Computed values

Task: estimate the PBEsol0 result for HgZn5Se2Te4 (P3m1).
Answer: calculated Eg^dir 1.329 eV

Task: estimate the HSE result for TaCo2 (Fd-3m) (at 6 GPa).
Answer: D(E) averaged from about 0.2 eV below to about 0.2 eV above EF 0.791 states/eV per atom, spin polarisation in the vicinity of the Fermi level 16.45 % and maximum local spin moment 1.454 μ_B

Q: What does MN15-L give for HfZrMoS6 (P312) (remark: doubtful: a missing or small moment may come from starting with too little spin, or none)?
A: The D(E) averaged from about 0.4 eV below to about 0.4 eV above EF is 0.653 states/eV per atom.

Q: What does DD-PBE0 give for LiGaCl3Br (P1)?
A: The calculated Eg^dir is 7.559 eV.

Task: estimate the HSE result for Fe4Co4SiGe3 (Cc) (remark: doubtful: it includes the strain energy of another functional's geometry).
Answer: formation enthalpy -0.04 eV/atom

Task: estimate the MACE-MPA-0 (machine-learned potential) result for MgLi2PbS4 (I-42m).
Answer: second-order elastic constant C44 21.72 GPa, Hill-averaged Poisson ratio 0.313, vL (polycrystal) 4.169 km/s, polycrystalline transverse sound velocity 2.177 km/s and Debye characteristic temperature from elastic data 253.8 K

Q: What does HSE give for MgMnCoPt (P-42m)?
A: The volume is 15.2 Å^3/atom.

Q: What does GGA-PBEsol give for Cd5Zn2S6Se (R3m) (-1% uniaxial strain along [0001])?
A: The hole effective mass (harmonic mean over directions) is 0.309 m_0, the energy difference ΔE with respect to the unstrained lattice is 0.679 meV/atom and the applied uniaxial stress (σ > 0 for tension) is -0.800 GPa.

Task: estimate the r²SCAN result for Pt5Ge2Si3 (P2/m) (at 4.5 GPa).
Answer: volume 16.0 Å^3/atom

Q: What does PET-OMat-S (machine-learned potential) give for LiZnAs (lithium zinc arsenide) (P63mc)?
A: The volume is 17.1 Å^3/atom.

Task: estimate the r²SCAN result for CrRh3 (Pm-3m) (-2% biaxial strain in the (001) plane) (remark: doubtful).
Answer: energy difference ΔE with respect to the unstrained lattice 14.24 meV/atom and average in-plane stress (tensile positive) -8.475 GPa

Experiment gives unstrained GaS (P63/mmc) a band gap of 2.5 eV.
Task: estimate the HSE06+D3 result for beta-GaS (P63/mmc) (+1.5% uniaxial strain along [11-20], other dimensions held).
Answer: calculated electronic band gap 2.43 eV

Task: estimate the LDA result for C9H7N5 (P-1) (remark: doubtful).
Answer: hole effective mass (harmonic mean over directions) 2.938 m_0

When Si3N4 (amorphous) is measured, the static permittivity is 7 (low-frequency).
Task: estimate the GGA-PBEsol result for willemite-II Si3N4 (I-43d).
Answer: total (electronic + ionic) dielectric constant 9.5

In the lab, unstrained CuCNS (beta, hexagonal (rhombohedral), R3m) shows a band gap of 3.6 eV (powder, UV-visible absorption).
Q: What does HSE give for beta-CuCNS (R3m) (-3% biaxial strain in the (10-10) plane, other dimensions held)?
A: The calculated electronic band gap is 3.38 eV.

Task: estimate the PET-OMat-S (machine-learned potential) result for Y2Cu2S5 (P42/m).
Answer: lowest ω_opt(Γ) (< 0 if imaginary) 39.98 cm^-1

Task: estimate the MACE-MPA-0 (machine-learned potential) result for Ag3NbSeTe3 (R3m) (Cm order with 50% unlike pairs).
Answer: ΔE vs. R3m order 0.000 meV/atom

In the lab, Fe0.6Ni0.4 (alloy, Fm-3m) shows a saturation moment per atom of 1.8 μB (experimental value quoted from Swartzendruber et al.).
Task: estimate the optB88-vdW+SOC result for Fe3Ni2 (P-3m1).
Answer: magnetic moment per atom 1.91 μB per atom

Q: What does r²SCAN give for CdNb2O6 (C2/m) (-2.4% biaxial strain in the (001) plane)?
A: The volume is 13.1 Å^3/atom.

Task: estimate the r²SCAN result for Pt2NiRu3 (R3m).
Answer: volume 16.3 Å^3/atom

Task: estimate the rVV10 result for C18H12N2S2 (P-1).
Answer: theoretical density 1.503 g/cm3, average nearest-neighbor distance 1.191 angstrom, lattice parameter a 3.792 angstrom, unit-cell parameter b 7.495 angstrom, c lattice constant 12.79 angstrom and mean radius of the first coordination shell around the sulfur site 1.681 angstrom

Task: estimate the r2SCAN+D3(BJ)-ATM result for CCl3F3Ge (C2/m).
Answer: calculated Eg^dir 5.244 eV

Q: What does r2SCAN+SOC give for La3Cu2Cd4 (C2/m) (on the lattice of La3Cu2Zn4)?
A: The D(E) averaged from about 0.2 eV below to about 0.2 eV above EF is 0.774 states/eV per atom.

Task: estimate the HSE06+D3 result for SbAlCl6 (C2/m) (+1% biaxial strain in the (010) plane, other dimensions held).
Answer: calculated Eg^dir 4.626 eV, energy difference ΔE with respect to the unstrained lattice 0.109 meV/atom and average in-plane stress (tensile positive) 0.080 GPa

As measured, Co0.25Ni0.75 (alloy, fcc, Fm-3m) has a saturation moment per atom of 0.876 μB (298 K).
Q: What does HISS give for CoNi3 (I4/mmm)?
A: The magnetic moment per atom is 1.05 μB per atom.

Q: What does GGA-PBEsol give for TlHBr2 (I4/mcm)?
A: The second-order elastic constant C33 is 18.57 GPa, the second-order elastic constant C44 is 6.76 GPa, the Hill-averaged Poisson ratio is 0.326, the vL (polycrystal) is 2.214 km/s, the polycrystalline transverse sound velocity is 1.125 km/s and the Debye characteristic temperature from elastic data is 125.6 K.

Q: What does HSE give for Rb2Sb2OSe3 (P1)?
A: The calculated electronic band gap is 2.80 eV.

Q: What does GGA-PBEsol give for Y3Co7Pd2 (R-3m)?
A: The second-order elastic constant C13 is 98.03 GPa, the second-order elastic constant C33 is 230.5 GPa, the second-order elastic constant C44 is 32.84 GPa, the maximum local spin moment is 1.339 μ_B, the Hill-averaged Poisson ratio is 0.365 and the vL (polycrystal) is 4.920 km/s.

Measurements on MnAl (τ, P4/mmm) find an ordered moment of 1.94 μB (for Mn).
Q: What does GGA-PBEsol give for MnAl (manganese aluminum) (Pm-3m) (spins up-up-down-down)?
A: The D(E) averaged from about 0.4 eV below to about 0.4 eV above EF is 1.041 states/eV per atom, the maximum local spin moment is 1.777 μ_B and the E − E(FM start) is 87.37 meV per Mn atom.

Task: estimate the QSGW result for GaAl3P4 (Pmm2) (-1.5% biaxial strain in the (100) plane).
Answer: calculated Eg^dir 2.251 eV

Task: estimate the HSE06+D3 result for C10H6S2 (P-1) (at 1.5 GPa).
Answer: calculated Eg^dir 3.162 eV

Task: estimate the HSE12 result for Co3NiAl4 (P3m1).
Answer: calculated electronic band gap 0.00 eV